Simulation summary

* CaMg2S3 (space group Immm): DFT (PBEsol) lattice constant a 3.758 Å, b-axis length 5.398 Å, unit-cell edge length c 11.29 Å, crystal density 2.681 g/cc, average nearest-neighbor distance ⟨dNN⟩ 2.604 Å
* RuY2Si (space group Amm2, no. 38): r2SCAN meta-GGA e-ph coupling constant 0.389, 300 K electron mean free path 4.477 nm
* cubic boron phosphide: HSE06 hybrid DFT computed smallest direct gap 4.380 eV; vs measured: BP (F-43m): smallest direct gap 4.25 eV (film, photo- and electroreflectance)
* SO2 (sulfur dioxide) (space group P212121, no. 19), at 2 GPa: HSE06+D3(BJ) (remark: without LO-TO splitting) highest Γ-point phonon frequency 1385 cm⁻¹; vs measured: SO2 (Aea2) at ambient pressure: highest zone-centre phonon 1322 cm⁻¹ (infrared absorption)
* InB3P2As2 (space group Amm2, no. 38): DFT (PBEsol) bulk modulus K 106 GPa
* GaAl2Ag3Au3Y3 (space group Imm2, no. 44), +3.6% uniaxial strain along [001]: DFT (PBEsol) longest Ag bond length in the first coordination shell 3.754 Å, mean strain normal to the load axis -1.529 %
* Li5NBr2 (space group Immm, no. 71), +3.38% shear strain between [010] and [100]: PET-OMat-S (machine-learned potential) minimum optical phonon frequency ω_min at the Γ point (imaginary modes negative) 76.65 cm⁻¹
* ZrWTi2Si4 (space group Pm): r2SCAN+SOC volume 15.2 A^3/atom
* ordered Ca2Mg0.5Cd0.5Pd2 (space group C2/m, no. 12): PET-OMAD-S (machine-learned potential) S-wave velocity of the polycrystalline material 2.183 km/s, θD from elastic constants 259.4 K
* SnAg2BaS2Te2 (space group C2, no. 5): r2SCAN+SOC electron effective mass 0.52 m0
* Cd6PbTe7 (space group R3m): r2SCAN meta-GGA volume 36.8 A^3/atom
* ordered In0.25Ga0.75P0.75Sb0.25 (space group P3m1, no. 156), +0.8% biaxial strain in the (11-20) plane: DFT (PBEsol) strain energy 1.190 meV atom⁻¹, mean in-plane stress σ∥ (positive = tensile) 1.071 GPa
* IrSiGe (space group Pmn21): HSE12 minimum optical phonon frequency ω_min at the Γ point (imaginary modes negative) 72.56 cm⁻¹
* ordered Cd0.4Hg0.4Zn0.2Te (space group Cm, no. 8): HSE06 hybrid DFT formation energy -0.47 eV atom⁻¹
* ZnBeSe2 (space group R3m, no. 160): r2SCAN meta-GGA computed electronic band gap 2.90 eV
* MgPbSeTe (space group R3m, no. 160): PET-OMAD-S (machine-learned potential) stiffness matrix element C44 30.51 GPa, Poisson's ratio (Voigt–Reuss–Hill average) 0.280, polycrystalline longitudinal elastic wave velocity vl 3.479 km/s, S-wave velocity of the polycrystalline material 1.923 km/s, θD from elastic constants 213.0 K
* La4Cu3Ge (space group Pmm2), +0.8% biaxial strain in the (001) plane: DFT-LDA density of electronic states g(E) within roughly 0.2 eV on either side of the Fermi level 1.130 states/eV per atom
* CuNb5 (space group Cmmm, no. 65): DFT (PBEsol) bulk modulus K 181 GPa
* HfPt2Ni (space group P4/mmm): HSE06 hybrid DFT (remark: without LO-TO splitting) highest Γ-point phonon frequency 191 cm⁻¹
* Ti6Li2ZnSn3 (space group C2/m): DFT (PBEsol) density of electronic states g(E) within roughly 0.4 eV on either side of the Fermi level 0.978 states/eV per atom, shear modulus (VRH average) 50.65 GPa, Young's modulus E in the Hill approximation 129.9 GPa, frequency of the highest optical mode at Γ in the computed cell 425.2 cm⁻¹, ΔH_mix relative to Ti2ZnSn (P4/mmm) and Ti2LiSn (P4/mmm) -1.600 meV atom⁻¹, Poisson's ratio (Voigt–Reuss–Hill average) 0.283
* MoCa2SeO8 (space group I-4, no. 82): DFT-LDA volume 12.0 A^3/atom
* Co3CrV2Ta6 (space group Immm, no. 71): DFT (PBEsol) bulk modulus K 227 GPa
* Hf2CSb (space group R-3m, no. 166): DFT-LDA formation energy -0.78 eV atom⁻¹
* In3VZr2 (space group R-3m, no. 166): HSE06 hybrid DFT bulk modulus K 99 GPa